DFT results

AsPO₄ in Cmcm was studied in DFT-PBEsol, where its volume per atom equals 12.8 Å3/atom. Experiment gives AsPO4 (Pnma) a volume of 12.71 Å³/atom (diffraction).
Within DFT-HSE06, ordered BaS₀.₂Se₀.₈ in Immm (+2.4% uniaxial strain along [010]) is found to have a calculated band gap Eg of 2.87 eV.
Within r²SCAN-L, PtNiSi in P4/nmm is found to have an E_form of -0.57 eV/atom.
AgZn₂Al in I-4m2 was studied in DFT-r2SCAN, where its E_form equals 0.04 eV/atom.
Within DFT-r2SCAN, Ag₃TiF₇ in R3m is found to have an E_form of -2.31 eV/atom.
Within PET-MAD-S 1.6 (machine-learned potential), CsInBiH in P3m1 is found to have an E_form of -0.37 eV/atom.
TiRu2Al3 in P4/mmm was studied in DFT-HSE06, where its volume per atom equals 14.2 Å3/atom.
Within DFT-HSE06, FeNi₄ in Immm is found to have a calculated band gap Eg of 0.00 eV.
ZrMoZn₆ in P4/mmm was studied in HISS, where its volume per atom equals 15.7 Å3/atom.
NaSrIrH6 in P3m1 was studied in TM, where its volume per atom equals 11.0 Å3/atom.
CrAu₂ in P6₃/mmc was studied in DFT-r2SCAN (remark: not the ground state), where its E_form equals 0.14 eV/atom.
Within rev-vdW-DF2, La₂Ir in P-3m1 is found to have a lowest ω_opt(Γ) (< 0 if imaginary) of 81.77 cm-1.